{"compound": "HTaO3", "space_group": "R-3", "method": "DFT (LDA)", "computed band gap [eV]": 2.72, "observed": "HTaO3 (phase not stated): optical gap = 4.7 eV (powder, described as N-doped, UV-vis diffuse reflectance)"}
{"compound": "rutile-type silica", "method": "WC", "computed band gap [eV]": 5.19, "observed": "optical gap = 8.75 eV (single crystal, 290 K, optical absorption threshold)"}
{"compound": "wurtzite cadmium sulfide", "system": "+2.25% shear, axes [11-20] and [0001]", "method": "HSE06@PBE", "computed band gap [eV]": 1.95, "observed": "unstrained CdS (P63mc): band gap = 2.45 eV (298 K)"}
{"compound": "CuSn3", "space_group": "Pm-3m", "method": "DFT-r2SCAN", "computed band gap [eV]": 0.00}
{"compound": "MgCd2ZnO4", "space_group": "P3m1", "system": "-4.5% biaxial strain in the (0001) plane", "method": "HSEsol", "computed band gap [eV]": 1.14}
{"compound": "TaNb2HfC3", "space_group": "R3m", "method": "DFT-PBEsol", "computed band gap [eV]": 0.00}
{"compound": "orthorhombic perovskite sodium tantalate", "space_group": "Pnma", "system": "-1% [001] uniaxial strain", "method": "HSE06@PBE", "computed band gap [eV]": 4.42, "observed": "unstrained NaTaO3 (orthorhombic perovskite, Pnma): band gap = 4.0 eV"}
{"compound": "Hf2ZrVN4", "space_group": "Cmmm", "system": "same cell size and shape as Hf2ZrNbN4", "method": "DFT-PBEsol", "computed band gap [eV]": 0.00}
{"compound": "rubidium hexafluoroarsenate", "space_group": "R-3", "system": "6 GPa", "method": "HSE06@PBE", "computed band gap [eV]": 7.51}
{"compound": "SnSi5", "space_group": "P3m1", "system": "+1.2% shear, axes [0001] and [11-20]", "method": "DFT-HSE06", "computed band gap [eV]": 0.53}
{"compound": "AlNbAs2Cl2", "space_group": "P2/m", "system": "at 4 GPa", "method": "r2SCAN+D3(BJ)", "computed band gap [eV]": 0.00}
{"compound": "1T-hafnium disulfide", "method": "PBE0@PBE", "computed band gap [eV]": 2.40, "observed": "band gap = 1.96 eV (indirect)"}
{"compound": "HfZr2Nb2N5", "space_group": "R3m", "system": "same cell size and shape as HfTi2Nb2N5", "method": "DFT (LDA)", "computed band gap [eV]": 0.00}
{"compound": "2H-SiC", "space_group": "P63mc", "system": "+0.8% biaxial strain in the (10-10) plane", "method": "PBE+D3", "computed band gap [eV]": 2.23, "observed": "unstrained SiC (2H, P63mc): band gap = 3.2 eV"}
{"compound": "HfPtSe2Te2", "space_group": "Pm", "system": "(100) plane strained biaxially by -1.5%", "method": "PBE+D3(BJ)", "computed band gap [eV]": 0.00}
{"compound": "cubic zirconia", "method": "GW (G0W0@PBE)", "computed band gap [eV]": 4.79, "observed": "band gap = 5.8 eV (cubic fluorite, indirect)"}
{"compound": "HfZrO4", "space_group": "P-4m2", "system": "+1.12% shear strain between [110] and [001]", "method": "GW (G0W0@PBEsol)", "computed band gap [eV]": 5.95}
{"compound": "zirconium silicate", "space_group": "P-4m2", "method": "WC", "computed band gap [eV]": 2.10, "observed": "ZrSiO4 (body-centred tetragonal, I41/amd): band gap = 6.5 eV (approximate experimental value)"}
{"compound": "barium titanate", "space_group": "I4/m", "system": "(001) plane strained biaxially by +2%", "method": "DFT-PBE", "computed band gap [eV]": 2.72, "observed": "unstrained BaTiO3 (perovskite, P4mm): band gap = 3.3 eV (approximate)"}
{"compound": "Pb2OSe", "space_group": "P-4m2", "system": "same cell size and shape as Pb2OS", "method": "rVV10", "computed band gap [eV]": 0.00}
{"compound": "ordered Sc0.75Al0.25N", "space_group": "P21/m", "system": "(001) plane strained biaxially by -2.4%", "method": "DFT-r2SCAN", "computed band gap [eV]": 0.46}
{"compound": "ordered Hf0.5Ti0.5O2", "space_group": "I-4m2", "method": "GW (G0W0@PBE)", "computed band gap [eV]": 3.87, "observed": "Hf0.5Ti0.5O2 (orthorhombic, Pbcn): optical gap = 3.42 eV (film, annealed, indirect allowed transition, XPS Hf:Ti 0.38:0.62, optical absorption)"}
{"compound": "BSbO4", "space_group": "I41/amd", "method": "HSE06@PBE", "computed band gap [eV]": 3.41}
{"compound": "MgHgIn4S8", "space_group": "F-43m", "system": "under biaxial strain of +4.5% in the (110) plane, other dimensions fixed", "method": "DFT-HSE06", "computed band gap [eV]": 1.28}
{"compound": "ordered Sn0.75Ge0.25O2", "space_group": "Pmmm", "method": "PW91", "computed band gap [eV]": 0.79}
{"compound": "delta-molybdenum mononitride", "space_group": "P63mc", "system": "(0001) plane strained biaxially by +0.75%", "method": "DFT (LDA)", "computed band gap [eV]": 0.00, "observed": "unstrained MoN (P63mc): band gap = 0 eV (a metal, no gap)"}
{"compound": "α-Si3N4", "space_group": "P31c", "system": "-0.5% uniaxial strain along [0001]", "method": "PW91", "computed band gap [eV]": 4.57, "observed": "unstrained Si3N4 (P31c): optical gap = 5.6 eV (powder, diffuse reflectance edge)"}
{"compound": "TaTiSi", "space_group": "F-43m", "method": "DFT-PBEsol", "computed band gap [eV]": 0.00}
{"compound": "Hf2CN", "space_group": "R-3m", "system": "(11-20) plane strained biaxially by +2%", "method": "DFT-PBEsol", "computed band gap [eV]": 0.00}
{"compound": "InAlPAs", "space_group": "Pmm2", "system": "+1.5% shear, axes [100] and [001]", "method": "PBEsol+D3(BJ)", "computed band gap [eV]": 1.00}
{"compound": "zinc selenide", "system": "under biaxial strain of +2% in the (001) plane, other dimensions fixed", "method": "GW (G0W0@PBE)", "computed band gap [eV]": 2.11, "observed": "unstrained ZnSe (F-43m): band gap = 2.6 eV (0 K)"}
{"compound": "ordered MgS0.5Te0.5", "space_group": "P3m1", "method": "HSE06+D3(BJ)", "computed band gap [eV]": 2.46}